Crystal	Space group	Case	Method	Remark	Result	lab value
delafossite CuGaO$_2$	-	-	HSE06	without LO-TO splitting	highest zone-center phonon frequency 730 cm⁻¹	highest zone-centre phonon 729 cm⁻¹ (rhombohedral delafossite, Raman spectroscopy)
Hf$_5$Au	Cmmm	-	r2SCAN	-	density of states within about 0.2 eV of the Fermi level 1.077 states/eV per atom	-
Ra$_2$Cu$_4$AsP$_3$	Amm2	-	PET-MAD-S 1.6 (machine-learned potential)	-	shear modulus (Hill average) 18.85 GPa; Young's modulus (Hill average) 50.76 GPa; Poisson's ratio (Hill average) 0.346; longitudinal speed of sound in a polycrystal 3.403 km/s; transverse speed of sound in a polycrystal 1.649 km/s; elastic Debye temperature 200.2 K	-
hexagonal MoP	-	uniaxially strained by +0.8% along [1-100]	HSE06	-	density of states within about 0.2 eV of the Fermi level 0.293 states/eV per atom; mean Fermi velocity 7.772 10⁵ m/s; energy relative to the unstrained cell 0.956 meV/atom; uniaxial stress, positive in tension 2.663 GPa	-
Rb$_2$LiBi	Cmcm	-	r²SCAN+SOC	-	volume 42 Å³ per atom	-
SrHgSi	P63/mmc	+0.8% uniaxial strain along [0001]	PET-MAD-S 1.6 (machine-learned potential)	-	volume 26 Å³ per atom	-
BaZrS3	C2/m	-	HSE06	-	theoretical band gap 1.0 eV	BaZrS3 (distorted perovskite, Pnma): band gap 1.81 eV (ceramic, 300 K, photoluminescence)
InZn$_5$	P4/mmm	-	r2SCAN	doubtful	Drude plasma energy (mean over directions) 10.13 eV; Drude plasma energy (in the basal plane) 10.47 eV; Drude plasma energy (along c) 9.421 eV; resistivity times mean free path, ρλ (mean over directions) 7.753 10⁻¹⁶ Ω m²; resistivity times mean free path, ρλ (in the basal plane) 7.447 10⁻¹⁶ Ω m²; resistivity times mean free path, ρλ (along c) 8.446 10⁻¹⁶ Ω m²	-